Simulation summary

rock-salt chromium nitride was studied in DFT (LDA) (remark: not the ground state), where its density of states within about 0.2 eV of the Fermi energy equals 1.052 states/eV per atom, its average Fermi velocity equals 2.814 10⁵ m/s, its DOS spin polarization near EF equals 36.27 %, its largest local spin magnetic moment μ_spin equals 1.454 μB, its magnetocrystalline anisotropy energy (positive for an easy axis) equals 0.000 meV atom⁻¹ and its MAE density (easy axis if positive) equals 0.000 MJ/m³. Experimentally, it has an ordered moment of 2.4 μB (for Cr, in the orthorhombic phase below the Néel point, by neutron diffraction).